{"formula": "ordered Al0.25Ga0.75Sb", "sg": "P-43m", "case": "Ge substituting for Sb, doped with 25% germanium", "xc": "PBE", "remark": "doubtful", "change in volume per atom [%]": -4.899}
{"formula": "PtGeO3", "sg": "Cc", "case": "(010) surface, 11.7 Å film", "xc": "MACE-MPA-0 (machine-learned potential)", "surface energy [J/m²]": 1.1}
{"formula": "zirconium(IV) oxide", "sg": "Pca21", "case": "(010) surface, 5.1 Å thick film", "xc": "PBEsol", "mean distance to the nearest neighbour [Å]": 2.006, "distance between the film's outermost nuclei [Å]": 4.213, "shortest distance between two atoms [Å]": 1.958}
{"formula": "gallium monosulfide", "sg": "R-3m", "case": "neutral vacancy on the Ga sublattice, in-plane strain: +2.4% biaxial, plane: (0001), cell size: 64 atoms, μ_S at the S-rich limit", "xc": "PBE+D3(BJ)", "formation energy [eV]": 1.1}
{"formula": "Al2InGaTe4", "sg": "I222", "xc": "PBEsol", "highest zone-centre vibration of the computed cell [cm⁻¹]": 302.9}
{"formula": "ReCrCa2O6", "sg": "Fm-3m", "xc": "PBE+U", "remark": "doubtful", "density of states within about 0.4 eV of the Fermi level [states/eV per atom]": 0.224, "spin polarisation near the Fermi level [%]": -93.34, "largest spin moment on one atom [μB]": 2.670}
{"formula": "ordered In0.5Ga0.5AlS3", "sg": "R3", "xc": "PBE", "formation energy [eV per atom]": -0.8}
{"formula": "zinc blende niobium(III) nitride", "xc": "PBE", "formation energy [eV per atom]": -0.7, "expt.": "NbN (phase not stated): formation enthalpy = -56.2 kcal/mol (298 K)"}
{"formula": "melilite-type La2Si3N4O3", "case": "B substituting for Si (next to 4 N), doped with 8.33% boron", "xc": "SCAN", "net spin moment of the cell [μB]": 1, "largest spin moment on one atom [μB]": 0.164}
{"formula": "willemite-II trisilicon tetranitride", "sg": "I-43d", "case": "neutral vacancy on the Si sublattice, N-rich case, periodic cell with 28 atoms", "xc": "SevenNet-0 (machine-learned potential)", "formation energy [eV]": 7.7}
{"formula": "Sr2ZrTiO6", "sg": "P4mm", "xc": "PBE", "volume [Å³ per atom]": 14}
{"formula": "InAl2F9", "sg": "P-3m1", "xc": "WC", "volume [Å³ per atom]": 14}
{"formula": "ZrW2", "sg": "Fd-3m", "case": "neutral Zr vacancy, 24-atom cell, W-rich", "xc": "SCAN", "remark": "doubtful: it includes the strain energy of another functional's geometry", "formation energy [eV]": 6.1}
{"formula": "Sc3Li", "sg": "Pm-3m", "xc": "PBE", "formation energy [eV per atom]": 0.2}
{"formula": "orthorhombic iridium monosilicide", "xc": "MACE-MPA-0 (machine-learned potential)", "volume [Å³ per atom]": 14, "expt.": "volume = 13.99 Å³/atom (diffraction)"}
{"formula": "CoNi3Si8", "sg": "Pm-3m", "case": "neutral Si vacancy, 24-atom cell, from the pure elements", "xc": "MS2", "remark": "doubtful: it includes the strain energy of another functional's geometry", "formation energy [eV]": 1.5}
{"formula": "SnGe2N4", "sg": "Imma", "case": "neutral Sn on the Ge site (6-fold site), 28-atom cell, μ_i = μ_i(pure element)", "xc": "LDA", "remark": "doubtful: it includes the strain energy of another functional's geometry", "formation energy [eV]": 0.3}
{"formula": "FeRbS2", "sg": "C2/c", "case": "(001) surface, 7.2 Å thick film", "xc": "r2SCAN", "remark": "doubtful", "work function [eV]": 4.3}
{"formula": "B27-titanium monoboride", "case": "(010) surface, 4.6 Å thick film", "xc": "r2SCAN", "work function [eV]": 3.8}
{"formula": "ordered LiZnAs0.25P0.75", "sg": "P-43m", "case": "Al substituting for Zn, 1/8 substitution", "xc": "LDA", "remark": "doubtful", "substitution energy [eV]": 0.8}
{"formula": "CsNa2BO3", "sg": "Pmmn", "case": "(100) surface, 5.9 Å film", "xc": "PBE", "surface energy [J/m²]": 0.4}
{"formula": "FeCoO2", "sg": "P4/mmm", "case": "(110) surface, 8.5 Å film", "xc": "revPBE", "remark": "not the ground state", "density of states within about 0.2 eV of the Fermi level [states/eV per atom]": 0.499, "spin polarisation near the Fermi level [%]": -94.56, "largest spin moment on one atom [μB]": 3.705}
{"formula": "ordered TaAs0.5P0.5", "sg": "Imm2", "case": "(010) surface, 3.4 Å thick film", "xc": "PBE", "surface energy [J/m²]": 1.8}
{"formula": "Cd3Na2S4", "sg": "P-43m", "xc": "PBEsol", "volume [Å³ per atom]": 25}
{"formula": "Si3C", "sg": "R-3m", "case": "B substituting for C, 1/8 substitution", "xc": "AM05", "density of states within about 0.4 eV of the Fermi level [states/eV per atom]": 0.134}
{"formula": "InGa", "sg": "Pm-3m", "xc": "PBE", "remark": "doubtful: it includes the strain energy of another functional's geometry", "formation energy [eV per atom]": 0.1}
{"formula": "PdPtGe2", "sg": "Pmn21", "xc": "PBE", "density of states within about 0.4 eV of the Fermi level [states/eV per atom]": 0.299}
{"formula": "ordered Sn0.5Ge0.5Se", "sg": "Pmc21", "case": "two-dimensional crystal, 2-layer", "xc": "HSE06@PBE", "calculated band gap [eV]": 1.1}
{"formula": "Zn6S5Se", "sg": "Cm", "case": "neutral Se on the S site (site 2 of 5), 24-site supercell", "xc": "PBE", "mean outward shift of the defect site's first shell of neighbours [Å]": 0.076, "largest shift of a host atom [Å]": 0.091}
{"formula": "Ge2Sc2SeTe4", "sg": "Cm", "case": "(010) surface, 8.6 Å thick film", "xc": "r2SCAN", "calculated smallest direct gap [eV]": 1.366}
{"formula": "ReVS3Te", "sg": "Pmn21", "case": "sheet, 1 layer", "xc": "PBE+D3(BJ)", "mean distance to the nearest neighbour [Å]": 2.406, "height between the outermost atoms [Å]": 3.434, "lattice constant a [Å]": 3.188, "lattice constant b [Å]": 5.504}
{"formula": "AlScCTe", "sg": "R3m", "case": "(11-20) surface, 15.2 Å thick film", "xc": "PBEsol", "calculated band gap [eV]": 0.5}